DFT results

Q: What does r2SCAN give for ScZrC in Pmmn?
A: The B_0 is 110 GPa.

Task: estimate the r2SCAN result for Th2As3S in P2_1/m.
Answer: B_0 102 GPa

Q: What does r2SCAN+rVV10 give for Sr3Te2Br2 in R-3m?
A: The B_0 is 21 GPa.

Task: estimate the r2SCAN result for Ta5Mo2C5 in I4/mmm.
Answer: B_0 313 GPa

Task: estimate the r2SCAN result for RbTlTi2O5 in C2/m.
Answer: B_0 67 GPa

Task: estimate the r2SCAN+rVV10 result for SbS in C2/c.
Answer: B_0 13 GPa

Task: estimate the r2SCAN+U result for Ac3FeAl2O9 in C2/m.
Answer: B_0 196 GPa

Q: What does r2SCAN+rVV10 give for SrCaTeSe in P6_3mc?
A: The B_0 is 44 GPa.

Task: estimate the r2SCAN result for CsTa3Te2S4 in Amm2.
Answer: B_0 34 GPa

Task: estimate the r2SCAN result for Zn7HfPO4N5 in Cc.
Answer: B_0 144 GPa

Q: What does r2SCAN give for Y6SnS4 in Cmcm?
A: The B_0 is 84 GPa.

Task: estimate the r2SCAN result for Ba8Al10O5(BO3)12 in P-1.
Answer: B_0 74 GPa

Task: estimate the PBEsol result for KSbS2 in C2/c.
Answer: B_0 18 GPa

Q: What does r2SCAN give for Sr4UON4 in I4/m?
A: The B_0 is 88 GPa.

Q: What does r2SCAN give for Ti4Co7Ge4 in P-43m?
A: The B_0 is 186 GPa.

Task: estimate the r2SCAN result for Au5Al6O12 in P2/m.
Answer: B_0 174 GPa

Task: estimate the r2SCAN result for SrZrVGeO in P4/nmm.
Answer: B_0 110 GPa

Task: estimate the r2SCAN result for CsSc2ThAsTe3 in R3m.
Answer: B_0 47 GPa

Task: estimate the r2SCAN result for Ni8IrAl8Si2 in R-3m.
Answer: B_0 177 GPa

Task: estimate the r2SCAN result for LiSrCaMg2ScN4 in P21/m.
Answer: B_0 96 GPa

Task: estimate the r2SCAN+rVV10 result for YSc7C6 in R3.
Answer: B_0 114 GPa

Task: estimate the r2SCAN result for Sr2Ni9B6 in R-3c.
Answer: B_0 161 GPa

Task: estimate the r2SCAN+rVV10 result for Ba2Ac2GeS3 in Pmma.
Answer: B_0 54 GPa

Task: estimate the r2SCAN result for Ti8N7 in P4332.
Answer: B_0 254 GPa

Task: estimate the r2SCAN+rVV10 result for Bi3SbS6 in P2_1/m.
Answer: B_0 42 GPa

Q: What does r2SCAN give for Ba2MoO3F4 in Cc?
A: The B_0 is 64 GPa.

Q: What does r2SCAN give for PrErS3 in P21/m?
A: The B_0 is 82 GPa.

Task: estimate the r2SCAN result for ZnBeTe2 in R3m.
Answer: B_0 54 GPa

Task: estimate the PBEsol result for YFe11Si in Imm2.
Answer: B_0 159 GPa

Task: estimate the r2SCAN+rVV10 result for bismuth(III) sulfide in P2_1/c.
Answer: B_0 26 GPa
When Bi2S3 (Pnma) is measured, the bulk modulus is 38.9 GPa (powder, pressure-volume equation of state).

Q: What does r2SCAN give for wollastonite-type calcium metagermanate?
A: The B_0 is 88 GPa.
Experimentally, it has a bulk modulus of 82 GPa (wollastonite).

Q: What does r2SCAN+rVV10 give for YAl3C3 in Pnma?
A: The B_0 is 168 GPa.